DFT (PBE) predicts that Pd2LaSb2 [No. 129] has a volume of 23.3 Å^3/atom. HSE06@PBE predicts that SnSi2O6 [No. 5] (-0.75% biaxial strain in the (001) plane) has a calculated direct band gap of 5.438 eV. DFT (PBE) gives SnFeNd [No. 38] a volume of 22.3 Å^3/atom. DFT (PBE) gives ordered AlP0.125As0.875 [No. 6] (on the lattice of Ga8PAs7) a CBM effective mass of 0.32 m0. r2SCAN+rVV10 gives ordered Si0.5Ge2.5P4 [No. 6] (remark: doubtful: it includes the strain energy of another functional's geometry) a ΔHf of 0.23 eV per atom. DFT (PBEsol) predicts that NaNO2 [Imm2] (+1.6% uniaxial strain along [001]) has a strain energy of 0.371 meV/atom and a uniaxial stress (+ tensile, − compressive) of 0.882 GPa. optB88-vdW predicts that Sn3PbSe2Te2 [I4/mmm] (-3% biaxial strain in the (001) plane) has a strain energy of 25.00 meV/atom and a mean in-plane normal stress in the tension-positive convention of -4.606 GPa. TPSS gives L12 Pd3Fe [Pm-3m] a volume of 14.3 Å^3/atom. r2SCAN meta-GGA predicts that ordered Ga0.5Al0.5N [No. 156] has a density of 4.742 g/cm^3, an average nearest-neighbor distance of 1.906 angstrom, a lattice constant a of 3.145 angstrom, a lattice constant c of 5.097 angstrom and a minimum Ga–neighbor distance d_min of 1.934 angstrom. DFT (PBEsol) gives SnSi6Ge7 [R3m] (+1% uniaxial strain along [0001]) an average strain perpendicular to the loading direction of -0.172 %. When GaP0.5As0.5 (alloy, F-43m) is measured, the band gap is 2.05 eV. DFT (PBE) predicts that ordered GaP0.5As0.5 [No. 25] has a calculated E_gap of 1.30 eV. PET-MAD-S 1.6 (machine-learned potential) predicts that Sn4Cu3Au [No. 5] has a lowest optical phonon frequency at Γ (imaginary shown as negative) of 48.74 cm^-1. DFT-LDA gives tin diselenide (SnSe2) [No. 72] (+1.5% uniaxial strain along [100]) a strain energy of 0.262 meV/atom and a uniaxial stress (+ tensile, − compressive) of 0.192 GPa. DFT (PBEsol) predicts that GeSb2Se4 [No. 119] (at 8 GPa) has a volume of 22.8 Å^3/atom. Experimentally, C (R-3m) has a volume of 8.74 Å³/atom (diffraction). GFN1-xTB (tight binding) predicts that rhombohedral graphite (carbon) (started as C2/m) has a volume of 8.5 Å^3/atom. WC gives NiPd [No. 166] a net magnetic moment μ of 0.53 μ_B/atom. In experiments on In (I4/mmm), the bulk modulus is 41.1 GPa (fct). MACE-MPA-0 (machine-learned potential) gives bct indium (remark: doubtful) a bulk elastic modulus of 29 GPa. DFT (PBE) gives GaCd3N [No. 221] a mean density of states in a window of roughly ±0.2 eV centred on EF of 0.614 states/eV per atom. PET-OMAD-S (machine-learned potential) predicts that PbZnPAs [No. 24] has a ΔHf of 0.05 eV per atom. PBE+U predicts that EuPdSn [Pnma] has a ΔHf of -0.77 eV per atom. DFT (PBEsol) predicts that NbBiCa2O6 [No. 123] has a density of 5.414 g/cm^3, an average nearest-neighbor distance of 2.201 angstrom, a lattice constant a of 4.195 angstrom, a lattice constant c of 8.331 angstrom and an average distance from the Ca site to its 12 nearest neighbors of 2.960 angstrom. DFT (PBEsol) gives ordered W0.75Mo0.25O3 [No. 123] (remark: doubtful: the gap is so narrow that the bands may be inverted) a CBM effective mass of 0.21 m0. DFT (PBEsol) predicts that HgZnSSe [P3m1] has a lattice constant a of 4.018 angstrom, a lattice constant c of 6.785 angstrom, a density of 6.599 g/cm^3 and an average nearest-neighbor distance of 2.438 angstrom. SevenNet-0 (machine-learned potential) gives RuCo [No. 166] (remark: not the ground state) a volume of 12.4 Å^3/atom. revPBE+D3 predicts that GaSBr [No. 59] has a volume of 23.2 Å^3/atom. DFT (PBE) gives Pb2TiBeSr [No. 129] (+1.5% biaxial strain in the (001) plane) a spin polarization near the Fermi level of -3.47 % and a strain energy of 3.528 meV/atom. DFT (PBEsol) gives Sr2AsNbO6 [No. 123] a ΔHf of -2.47 eV per atom. RPBE gives ordered Cs0.75Rb1.25O [No. 160] a calculated E_gap of 0.73 eV. DFT (PBE) gives NbTa2Ti3C6 [No. 156] a mean density of states in a window of roughly ±0.4 eV centred on EF of 0.289 states/eV per atom. MACE-MPA-0 (machine-learned potential) predicts that Mg3Zn2Se5 [Immm] has a ΔHf of -0.91 eV per atom. Measurements on SnCs2Br3I3 (cubic, Fm-3m) find a band gap of 1.43 eV. HSE06 hybrid DFT gives SnCs2Br3I3 [No. 42] a calculated E_gap of 1.42 eV. DFT (PBE) gives a sheet of Re2Se3Te (remark: doubtful) a work function Φ of 4.29 eV.